Computed values

| compound | space group | system | observed | method | remark | result |
|---|---|---|---|---|---|---|
| Pb7S2Te5 | P-1 | Na(Pb) defect (next to 6 Te), 1 out of 14 | - | PBEsol | - | substitution energy -0.37 eV |
| BiGa4In | P6/mmm | (11-20)-oriented surface, 11.8 Å thick film | - | vdW-DF3-opt2 | - | WF 4.31 eV |
| YFe4Sn6 | - | (001) film, about 9 Å thick (on the ordered crystal's own axes), with Pb for the outermost Sn | - | r²SCAN | - | total magnetic moment per atom 0.84 Bohr magnetons per atom |
| Sr2Ba3Sb3 | P63/mcm | - | - | r²SCAN | - | electronic density of states near the Fermi level (within about 0.4 eV) 0.368 states/eV per atom |
| Al2InP2Sb | P3m1 | (11-20)-oriented surface, 4.1 Å thick film | - | SevenNet-0 (machine-learned potential) | - | E_surf 0.38 J/m² |
| Ir2Ti | Cmmm | (100)-oriented surface, 7.7 Å thick film | - | HSE06 | - | WF 4.77 eV |
| AgPtY2 | P4/mmm | Al(Pt) defect, 1 out of 8 | - | r²SCAN | - | substitution energy 1.65 eV |
| PtIr6Fe | P4/mmm | neutral V(Ir) defect (next to 8 Ir and 4 Pt), 32-atom host supercell | - | optB86b-vdW | - | electronic density of states near the Fermi level (within about 0.4 eV) 1.187 states/eV per atom; spin polarisation in the vicinity of the Fermi level 9.96 %; total magnetization of the cell 9.298 μ_B; largest local magnetic moment (spin contribution) 2.416 μ_B |
| ZnP2 | Pna21 | (100)-oriented surface, 18.4 Å thick film | bulk ZnP2 (P41212): band gap 2.18 eV (single crystal, 293 K) | HSE06 | - | calculated electronic band gap 2.14 eV |
| PbIn9Ag2 | P1 | intermediate defect pair | - | PBEsol | doubtful: the k-mesh, or the interpolation on it, may be too coarse | energy of the pair relative to the two isolated defects -0.058 eV |
| TiZrN2H2 | P4mm | - | - | MS0 | - | calculated electronic band gap 0.00 eV |
| ordered Sr0.75Ca0.25S | Cmmm | As(S) defect (next to 1 Ca and 5 Sr), 1 out of 16 | - | HSE06 | - | calculated maximum bandgap in the neighbourhood of the Fermi energy 1.485 eV; calculated electronic gap between occupied and empty levels 1.077 eV; total magnetization of the cell 1 μ_B; largest local magnetic moment (spin contribution) 0.591 μ_B |
| TiLaO3 | C2/m | (001)-oriented surface, 11.7 Å thick film | - | r²SCAN | - | E_surf 1.51 J/m² |
| ordered NbW0.8Mo0.2 | P4/mmm | (110)-oriented surface, 4.5 Å thick film | - | r²SCAN | doubtful | electronic density of states near the Fermi level (within about 0.2 eV) 1.457 states/eV per atom |
| Sn3AgRh4La2 | C222 | As(Sn) defect (8-fold site), 1 out of 9 | - | r²SCAN | - | lattice parameter along the a axis 6.270 Å; b lattice parameter 6.289 Å; unit cell dimension c 10.77 Å; doped-site bond distance d_avg, averaged over the 8 nearest neighbours 2.848 Å; ΔV/V (per-atom volumes) -0.999 % |
| Al2Co | P4/mmm | neutral N(i) defect, 24-atom host supercell | - | HSE12 | - | electronic density of states near the Fermi level (within about 0.4 eV) 0.195 states/eV per atom |
| Zn2CdMgTe4 | Fmm2 | - | - | r²SCAN | - | V/N 31.4 Å3/atom |
| GaV2Ti2S8 | Imm2 | (110)-oriented surface, 9.7 Å thick film | - | r²SCAN | - | mean distance to the closest neighbouring atom 2.308 Å; vertical distance between the film's topmost and bottommost nuclei 7.802 Å; shortest nearest-neighbor distance 2.239 Å |
| RhAl3 | P63/mmc | (0001) surface, 15.5 Å film | - | PBEsol | - | electronic density of states near the Fermi level (within about 0.2 eV) 0.481 states/eV per atom |
| MoNb2Si2 | P4/mbm | - | - | r²SCAN | - | electronic density of states near the Fermi level (within about 0.4 eV) 0.574 states/eV per atom; Voigt–Reuss–Hill shear modulus 130.8 GPa; VRH-averaged elastic modulus E 326.6 GPa; C11 395.7 GPa; C12 141.9 GPa; C13 144.2 GPa |
| WMoSSe3 | P21/m | - | - | rVV10 | - | V/N 20.7 Å3/atom |
| GaCoRhNb | I-4m2 | neutral V(Ga) defect, 32-atom host supercell | - | PBEsol | - | electronic density of states near the Fermi level (within about 0.4 eV) 0.521 states/eV per atom |
| MoW3S5Te3 | P3m1 | neutral V(S) defect (site 1 of 5), 36-atom host supercell | - | HISS | - | calculated electronic gap between occupied and empty levels 0.019 eV |
| SnGa2MgN4 | Pmm2 | - | - | r²SCAN | - | V/N 12.7 Å3/atom |
| PbPd5Sb | P4/mmm | - | - | OFR2 | - | electronic density of states near the Fermi level (within about 0.4 eV) 0.413 states/eV per atom |
| SmN | Fm-3m | - | - | r²SCAN | doubtful: the cells may be in different spin or electronic states, so their differences needn't come from the stated change | electronic density of states near the Fermi level (within about 0.4 eV) 1.694 states/eV per atom |
| CdCsBrCl2 | P4/mmm | - | - | PBEsol | - | conduction-band effective mass 0.21 m_e |
| SnZn2SiAs4 | I-42m | (100)-oriented surface, 11.4 Å thick film | - | PBEsol | - | ionisation energy 5.16 eV |
| ZrVSnSe6 | Cm | sheet, 2 layers | - | LDA | - | electronic density of states near the Fermi level (within about 0.2 eV) 0.503 states/eV per atom; largest local magnetic moment (spin contribution) 1.001 μ_B |
| Al3TiHf12 | P4/mmm | neutral Ar(i) defect, 32-atom host supercell | - | PBEsol | - | electronic density of states near the Fermi level (within about 0.4 eV) 0.921 states/eV per atom |
| Sc3Pd2In3 | P-62m | - | - | PBEsol | - | C33 119.3 GPa; C44 51.67 GPa; ν (Hill average) 0.300; polycrystalline longitudinal elastic wave velocity vl 4.590 km s⁻¹; shear sound speed (polycrystalline) 2.453 km s⁻¹; Debye temperature derived from elastic moduli 301.7 K |
| post-perovskite MgGeO3 | Cmcm | In substituting for Ge, 16.7% In | - | r²SCAN | - | total magnetization of the cell 1 μ_B; largest local magnetic moment (spin contribution) 0.175 μ_B |